Calculated properties

- VBrCl (space group Cm, no. 8), uniaxially strained by -1% along [100]: PBE+D3(BJ) largest spin moment on one atom 2.312 μB, energy relative to the unstrained cell 0.366 meV/atom, uniaxial stress, positive in tension -0.530 GPa
- vanadium(IV) oxide(B), [010]–[100] shear strain: +2.25%: GGA-PBE density of states within about 0.4 eV of the Fermi level 0.417 states/eV per atom, spin polarisation near the Fermi level 92.45 %, largest spin moment on one atom 1.169 μB, energy relative to the unstrained cell 0.978 meV/atom, shear stress 1.251 GPa
- ScYSi2O7 (space group C2, no. 5), uniaxially strained by +1% along [100]: GGA-PBEsol longest distance from Sc to its first shell of neighbours 2.137 Å, mean transverse strain -0.351 %
- CdPb3SeTe3 (space group Amm2, no. 38), [010]–[100] shear strain: +1.2%: GGA-PBEsol mean electron effective mass 0.21 m_e
- Pb2TeS (space group P-4m2, no. 115): PW91 (remark: doubtful: the gap is so narrow that the bands may be inverted) hole mass (harmonic mean over directions) 0.571 m_e
- sodium aluminum dioxide (NaAlO2) (space group Fd-3m, no. 227): PW91 volume 16.2 Å³/atom
- TiAl2 (space group Cmmm), +0.75% biaxial strain in the (001) plane: GGA-PBEsol lattice constant a 3.932 Å, lattice constant b 12.14 Å, lattice constant c 3.950 Å, density 3.586 g/cm³, mean distance to the nearest neighbour 2.725 Å, shortest distance from Ti to its first shell of neighbours 2.729 Å; vs experiment: TiAl2 (Cmmm): a = 3.959, b = 12.094 Å (diffraction, on the paper's own axes); unstrained TiAl2 (I41/amd): density = 3.512 g/cm³ (X-ray density)
- α-quartz silicon(IV) oxide, (0001) biaxial strain, ε = -2.4%: PET-OMat-S (machine-learned potential) volume 12.8 Å³/atom; vs experiment: unstrained SiO2 (P3221): volume = 12.58 Å³/atom (298 K, diffraction)